Computed values

compound, symmetry, case, method, remark, result, observed
In4Ga4Se5Te3, Pm, "neutral Te-on-Se antisite (site 2 of 5), 32-atom cell, from the pure elements", HSE06+D3(BJ), doubtful: it includes the strain energy of another functional's geometry, formation enthalpy 0.4 eV, -
Cd₃Zn₃S₄Se₂, P4̄m2, "neutral Zn monovacancy (VZn) (next to 2 S and 2 Se), 24-atom supercell", DFT-LDA, "doubtful: the moment doesn't fit the electron count, so bands are partly filled on this k-mesh", total magnetization of the cell 0.560 Bohr magnetons; maximum site-projected spin moment 0.134 Bohr magnetons, -
DyCu₄Al₈, C2/m, -, r2SCAN meta-GGA, -, density of states within about 0.4 eV of the Fermi energy 0.334 states/eV per atom; spin polarization near EF -29.70 %; maximum site-projected spin moment 4.767 Bohr magnetons, -
CuAu-type NiPt, -, "Ge-on-Pt substitution (GePt), 1 in every 16 substituted", DFT (PBEsol), -, substitution energy -0.8 eV, -
Hf3Zr2S9Se, P3m1, "P substituting for S (site 7 of 9), 1 in 27", PET-OMat-S (machine-learned potential), doubtful: it includes the strain energy of another functional's geometry, substitution energy 2.6 eV, -
Ni₂Cu₃Al₃, P6̄2m, -, EAM (force field), -, K0 89 GPa, -
LaIrGeN, -, "(100)-oriented film, thickness t ≈ 10 Å (ordered-cell indices), Pd substitution at the outermost Ir sites", DFT (PBEsol), -, workfunction 3.0 eV, -
Te2Se, -, "neutral Se-on-Te antisite (3-fold site) in a sheet, 48-atom cell, Se-rich", DFT-LDA, doubtful: it includes the strain energy of another functional's geometry, formation enthalpy 0.1 eV, -
MoPd₆Zn, P4/mmm, "neutral Zn monovacancy (VZn), pure-element reservoirs, 32-atom supercell", r2SCAN meta-GGA, -, formation enthalpy 2.3 eV, -
Sc₃Mo₄(100) surface, I4/mmm, 7.9 Å thin film, HISS, -, workfunction 3.3 eV, -
RbSb₂(110) surface, C2/m, 15.9 Å thin film, mBEEF, doubtful: it includes the strain energy of another functional's geometry, E_surf 0.5 J m-2, -
Na₃BiO₄, I4/mmm, -, HLE16, -, calculated band gap 0.8 eV, "Na3BiO4 (monoclinic, P2/c): band gap 2.61 eV (powder)"
B-vanadium(V) oxide, -, "Rh-on-vanadium substitution (Rh_V), 12.5% Rh-doped", r2SCAN+rVV10, -, total magnetization of the cell 2 Bohr magnetons; maximum site-projected spin moment 0.774 Bohr magnetons, -
SnSi3, P3m1, -, HSE06 hybrid DFT, -, density of states within about 0.4 eV of the Fermi energy 0.039 states/eV per atom, -
Cd₄Sn₃GeAs₈, C2, -, HSE06 hybrid DFT, doubtful: it includes the strain energy of another functional's geometry, CdSnAs₂–CdGeAs₂ mixing energy (I4̄2d endmembers as reference) 4.642 meV/atom, -
sillimanite (Al₂SiO₅), Pnma, -, N12, -, calculated maximum bandgap in the neighbourhood of the Fermi energy 5.704 eV; calculated energy of the lowest unoccupied state relative to the highest occupied state 5.704 eV, "band gap 9.1 eV (single crystal, XPS valence edge plus core-level electron energy loss onset)"
CsZnAs, P-6m2, "(11-20) surface, 8.4 Å film", r2SCAN meta-GGA, -, ionisation energy 3.4 eV, -
potassium niobate (KNbO₃), R3̄, -, HSE06 hybrid DFT, -, calculated band gap 5.5 eV, -
GaBSb₂, R3m, "neutral Sb monovacancy (VSb) (next to 1 B and 3 Ga), pure-element reservoirs, 28-atom supercell", PET-OMat-S (machine-learned potential), -, formation enthalpy 1.0 eV, -
cubic BAs, F-43m, -, HSE12s, -, calculated maximum bandgap in the neighbourhood of the Fermi energy 1.784 eV; calculated energy of the lowest unoccupied state relative to the highest occupied state 1.784 eV, band gap 1.82 eV (zincblende)
Zr2Ni2Sn, P42/mnm, "neutral Ni vacancy, 40-atom cell, from the pure elements", SevenNet-l3i5 (machine-learned potential), -, formation enthalpy 1.2 eV, -
AgCuNiSn, P2₁/m, "neutral Cu monovacancy (VCu), 32-atom supercell", DFT-LDA, -, density of states within about 0.4 eV of the Fermi energy 0.416 states/eV per atom, -
Co₃Sn₂S₂, R3̄m, -, DFT (PBEsol), -, lattice constant a 5.290 Å; cell length c 12.98 Å, "a = 5.357, c = 13.127 Å (diffraction)"
CuCd6InO8, P-42m, "Zn substituting for Cd (site 3 of 3), 1 in 12", N12, doubtful: it includes the strain energy of another functional's geometry, substitution energy -1.0 eV, -